A 2D form of S3SiZn was studied in r²SCAN, where its E_form equals -0.51 eV atom⁻¹.
SrRuO3 [P4/mbm] was studied in GGA-PBEsol, where its E_form equals -1.87 eV atom⁻¹.
KLi3H8N4 [I-4] was studied in GGA-PBEsol, where its E_form equals -0.53 eV atom⁻¹.
Within PET-OMat-S (machine-learned potential), C7NbTa6 [Immm] is found to have an E_form of -0.63 eV atom⁻¹.
MoWCo6 [P-6m2] was studied in GGA-PBE, where its E_form equals -0.08 eV atom⁻¹.
Within GGA-PBE, In3GaNSb3 [Pmm2] is found to have an E_form of 0.16 eV atom⁻¹.
Within GGA-PBEsol, N3Sc2Y [P-3m1] is found to have an E_form of -1.95 eV atom⁻¹.
Within LDA, SnTe [Cmcm] (remark: doubtful: it includes the strain energy of another functional's geometry) is found to have an E_form of -0.23 eV atom⁻¹. In the lab, SnTe (Fm-3m) shows a formation enthalpy of -59.4 kJ/mol.
Al2LaO6Y [P4/mmm] was studied in GGA-PBEsol, where its E_form equals -3.32 eV atom⁻¹.
Within GGA-PBE, GeFe2O4 [I-42m] (remark: not the ground state) is found to have an E_form of -1.15 eV atom⁻¹.
Within GGA-PBEsol, Cd3Se2Te2Zn [Pm] is found to have an E_form of -0.46 eV atom⁻¹.
Ag3Mg5 [Amm2] was studied in GGA-PBE (remark: doubtful: it includes the strain energy of another functional's geometry), where its E_form equals -0.13 eV atom⁻¹.
Within GGA-PBE, O4TiZr [Cmmm] is found to have an E_form of -3.19 eV atom⁻¹. In experiments on O4TiZr (alloy, Pbcn), the formation enthalpy is -2024 kJ/mol (298 K, oxide-melt solution calorimetry).
Within PBE+U, ErEuLiSe3 [C2/m] is found to have an E_form of -2.03 eV atom⁻¹.
As2CrMn [Pmc21] was studied in MACE-MPA-0 (machine-learned potential), where its E_form equals -0.25 eV atom⁻¹.
Within SevenNet-0 (machine-learned potential), Ge2Zn3As2O2 [I4/mmm] is found to have an E_form of -0.36 eV atom⁻¹.
Within GGA-PBE, HfS4Sn [P-4m2] is found to have an E_form of -0.89 eV atom⁻¹.
Within r2SCAN+rVV10, BiO6Pb2Ta [Pmm2] (remark: doubtful: it includes the strain energy of another functional's geometry) is found to have an E_form of -1.93 eV atom⁻¹.
HfSiC2 [R3m] was studied in GGA-PBE, where its E_form equals -0.05 eV atom⁻¹.
C5CrNb2Zr2 [R-3m] was studied in PET-OMat-S (machine-learned potential), where its E_form equals -0.52 eV atom⁻¹.
Within r2SCAN+rVV10, GaHO2 [Pnnm] (remark: doubtful: it includes the strain energy of another functional's geometry) is found to have an E_form of -1.79 eV atom⁻¹. As measured, GaHO2 (Pnma) has a formation enthalpy of -705.1 kJ/mol (powder, from solubility measurements and heat-capacity entropy).
Within vdW-DF-C09, Nb2O6PbSn [P4/mmm] is found to have an E_form of -2.24 eV atom⁻¹.
CuO2Zn [P4/mmm] was studied in SevenNet-l3i5 (machine-learned potential), where its E_form equals -0.65 eV atom⁻¹.
Within GGA-PBEsol, C2Ge2Si3Ta [Cm] is found to have an E_form of 0.07 eV atom⁻¹.